Computed values

r²SCAN run on TlBa2Nb3O10 (space group Amm2) finished: mean atomic volume = 15 Å³ per atom
r²SCAN run on Hf3Lu6N10 (space group Cmc2_1) finished: mean atomic volume = 13 Å³ per atom
r²SCAN run on InRhB2O6 (space group R-3) finished: mean atomic volume = 10 Å³ per atom
r²SCAN run on Ca2PtSi3 (space group P6/mmm) finished: mean atomic volume = 21 Å³ per atom
vdW-DF3-opt2 run on W17OsS36 (space group Amm2) finished: mean atomic volume = 18 Å³ per atom
r²SCAN run on InV3O9 (space group C2/c) finished: mean atomic volume = 17 Å³ per atom
r²SCAN run on HgAg3Pd4 (space group Amm2) finished: mean atomic volume = 16 Å³ per atom
r²SCAN+rVV10 run on ordered Mg0.75Zn0.25Se (space group I-42m) finished: mean atomic volume = 25 Å³ per atom
r²SCAN+rVV10 run on MgAg2GeS4 (space group I-4) finished: mean atomic volume = 22 Å³ per atom
r²SCAN run on PbRb2S3 (space group C2/m) finished: mean atomic volume = 34 Å³ per atom
r²SCAN+rVV10 run on Th2CdZnAs2N2 (space group Pccm) finished: mean atomic volume = 19 Å³ per atom
r²SCAN+rVV10 run on Al6ZnAs4Se4 (space group I-42m) finished: mean atomic volume = 23 Å³ per atom
r²SCAN run on In2O3 (space group R-3) finished: mean atomic volume = 13 Å³ per atom; vs experiment: In2O3 (R-3c): volume 12.61 Å³/atom (diffraction)
r²SCAN+rVV10 run on ordered CdTe0.125S1.875 (space group R3) finished: mean atomic volume = 22 Å³ per atom
r²SCAN run on WTl2O4 (space group Pnma) finished: mean atomic volume = 20 Å³ per atom
r²SCAN run on Zr5In2C3H2 (space group P3m1) finished: mean atomic volume = 15 Å³ per atom
r²SCAN+rVV10 run on Pt9Sr5P7 (space group P-6) finished: mean atomic volume = 18 Å³ per atom
HSE run on AlBa2NaO4 (space group P2_13) finished: mean atomic volume = 17 Å³ per atom
r²SCAN run on GeS2 (space group P-3m1) finished: mean atomic volume = 21 Å³ per atom; vs experiment: GeS2 (I-42d): volume 22.88 Å³/atom (diffraction)
r²SCAN+U+rVV10 run on Cu5O5N (space group P-1) finished: mean atomic volume = 11 Å³ per atom
r²SCAN run on Zr3Sc3Bi2N4 (space group Pnnm) finished: mean atomic volume = 16 Å³ per atom
optB86b-vdW run on HfTe3 (space group P2_1/m) finished: mean atomic volume = 29 Å³ per atom
r²SCAN run on IrLa5S4 (space group I4/m) finished: mean atomic volume = 26 Å³ per atom
r²SCAN+rVV10 run on In2Mg29Te32 (space group P-42m) finished: mean atomic volume = 34 Å³ per atom